Computed values

Formula & Symmetry & Case & Functional & Remark & Result & measured \\
\hline
layered Li$_{2}$MnO$_{3}$ & C2/m & +0.8% uniaxial strain along [010] & DFT-LDA & - & lattice parameter a 4.824 Å; lattice parameter b 8.422 Å; lattice parameter c 4.897 Å; mass density 4.134 g/cc; mean nearest-neighbour distance 1.917 Å; minimum first-shell distance around O 1.875 Å & Li2MnO3 (C2/m): a = 4.917, b = 8.507, c = 5.012 Å (6 K, neutron powder diffraction, on the paper's own axes); unstrained Li2MnO3 (monoclinic, C2/m): density = 3.9 g/cm³ \\
ordered Sn$_{0.5}$Si$_{0.25}$Ge$_{0.25}$Se$_{2}$ & - & two-dimensional crystal, +1.2% biaxial strain in its plane & r2SCAN+rVV10 & - & electron affinity χ 5.8 eV & - \\
tetragonal Ba$_{2}$ZrPbO$_{6}$ & I4/m & - & r2SCAN meta-GGA & - & lattice parameter a 5.984 Å; lattice parameter c 8.522 Å; mass density 7.282 g/cc; mean nearest-neighbour distance 2.247 Å & - \\
rhombohedral CuZnTi$_{2}$O$_{6}$ & R3 & - & PBE+U & doubtful & net spin moment 0.1 Bohr magnetons per atom & - \\
trigonal VMnAlC & P3m1 & P3m1 order with 33% unlike pairs & DFT (PBEsol) & - & theoretical bandgap 0.0 eV & - \\
TiTaC2 & P4/mmm & - & revPBE & without LO-TO splitting & highest phonon wavenumber at q = 0 (without LO–TO splitting) 618 cm⁻¹ & - \\
orthorhombic ordered W$_{0.25}$Mo$_{0.75}$Te$_{2}$ & Pmm2 & - & DFT (PBE) & doubtful: it includes the strain energy of another functional's geometry & formation energy from the elements -0.2 eV atom⁻¹ & - \\
orthorhombic ordered Sn$_{0.5}$Ge$_{0.5}$O$_{2}$ & Pnc2 & - & rev-vdW-DF2 & - & m$_{h}$* (harmonic average over directions) 2.107 m₀ & - \\
trigonal InCoTeSe & P3m1 & - & DFT-LDA & - & mass density 7.488 g/cc; mean nearest-neighbour distance 2.575 Å; lattice parameter a 3.692 Å; lattice parameter c 7.143 Å; average In-site bond length (7 nearest neighbors) 3.190 Å & - \\
cubic Pt$_{3}$Fe & Pm-3m & on the lattice of Ni3Fe & SevenNet-0 (machine-learned potential) & - & bulk modulus B$_{0}$ 1514 GPa & - \\
cubic Li$_{3}$Pb & Fm-3m & - & DFT (PBEsol) & - & mass density 5.242 g/cc; mean nearest-neighbour distance 2.863 Å; lattice parameter a 6.611 Å; average Pb-site bond length (8 nearest neighbors) 2.863 Å & density = 5.06 g/cm³ (β-Li3Bi type, X-ray density, X-ray diffraction), a = 6.687 Å (β-Li3Bi type, X-ray diffraction) \\
tetragonal ordered Mg$_{0.125}$Cd$_{0.125}$Zn$_{0.75}$S & P-42m & - & PBE+D3(BJ) & - & average electron effective mass 0.18 m₀ & - \\
SrIn2 & P6/mmm & - & r2SCAN meta-GGA & - & bulk modulus B$_{0}$ 27 GPa & - \\
orthorhombic RbZnCrF$_{6}$ & Imma & - & r2SCAN meta-GGA & - & net spin moment 0.3 Bohr magnetons per atom & - \\
zinc-blende tantalum nitride & F-43m & - & DFT (PBEsol) & - & mass density 12.33 g/cc; mean nearest-neighbour distance 2.043 Å; lattice parameter a 4.718 Å; shortest Ta nearest-neighbor distance 2.043 Å & TaN (hexagonal): density = 14.36 g/cm³ (X-ray density) \\
CsLi2CuS2 & P-6m2 & - & DFT (PBEsol) & - & average volume per atom 22 Å3/atom & - \\
cubic strontium fluoride & - & +1.6% biaxial strain in the (110) plane & DFT (PBEsol) & - & average electron effective mass 0.51 m₀ & - \\
tetragonal Fe$_{2}$Co$_{3}$Pt$_{3}$ & P4mm & -1% uniaxial strain along [100] & DFT (PBEsol) & - & net spin moment 1.4 Bohr magnetons per atom & - \\
2H-tungsten diselenide & - & -2.4% biaxial strain in the (0001) plane & r2SCAN+D3(BJ)-ATM & without LO-TO splitting & highest phonon wavenumber at q = 0 (without LO–TO splitting) 317 cm⁻¹ & unstrained WSe2 (P63/mmc): highest zone-centre phonon = 310 cm⁻¹ (resonant Raman scattering) \\
CaCl2 & - & sheet, +2.4% biaxial strain in its plane & HSE06 hybrid DFT & - & ionization energy 9.0 eV & - \\
tetragonal BaHCl (barium hydride chloride) & P4/nmm & - & GW (G0W0@LDA) & - & theoretical bandgap 5.4 eV & - \\
trigonal InGaAlN$_{3}$ & P3m1 & - & PBE+D3(BJ) & doubtful: it includes the strain energy of another functional's geometry & formation energy from the elements -0.6 eV atom⁻¹ & - \\
rhombohedral RbZn$_{2}$BO$_{3}$F$_{2}$ & R32 & - & DFT (PBE) & - & mass density 3.233 g/cc; mean nearest-neighbour distance 1.802 Å; lattice parameter a 4.986 Å; lattice parameter c 22.40 Å; average Zn-site bond length (4 nearest neighbors) 1.957 Å & - \\
orthorhombic ordered Zr$_{0.25}$Ti$_{0.75}$O$_{2}$ & Cmmm & -2.4% biaxial strain in the (010) plane & PET-OMat-S (machine-learned potential) & - & average volume per atom 11 Å3/atom & - \\
tetragonal InNaO & P4/mmm & - & DFT (PBE) & - & formation energy from the elements -0.9 eV atom⁻¹ & - \\
Sc2YAlN4 & Cm & - & DFT-LDA & doubtful: the gap is so narrow that the bands may be inverted & average electron effective mass 0.24 m₀ & - \\
Mo4Mn6Fe7C5 & Cm & - & DFT (PBE) & - & largest on-site spin moment 2.440 Bohr magnetons & - \\
tetragonal NaFeAs (sodium iron arsenide) & P4/nmm & -1% uniaxial strain along [001] & DFT (PBE) & doubtful & lattice parameter a 3.934 Å; lattice parameter c 6.824 Å; mass density 4.835 g/cc; mean nearest-neighbour distance 2.559 Å; minimum first-shell distance around Na 2.991 Å; first-shell Na bond distance (max.) 3.180 Å & unstrained NaFeAs (anti-PbFCl structure, P4/nmm): a = 3.949, c = 7.04 Å (Na-deficient) \\
InAlO3 & Pm-3m & at 8 GPa & LDA (VWN) & - & theoretical bandgap 0.0 eV & - \\
monoclinic Ir$_{2}$PtNiSi$_{4}$ & Pm & -2% biaxial strain in the (100) plane & DFT (PBEsol) & - & average volume per atom 14 Å3/atom & - \\
monoclinic ordered Hg$_{0.5}$Zn$_{0.5}$S & Cm & -0.75% biaxial strain in the (010) plane & PBE0@PBE & - & theoretical minimum direct energy gap 2.191 eV & - \\
monoclinic In$_{5}$GaP$_{6}$ & Pm & - & DFT (PBE) & - & m$_{h}$* (harmonic average over directions) 0.114 m₀ & - \\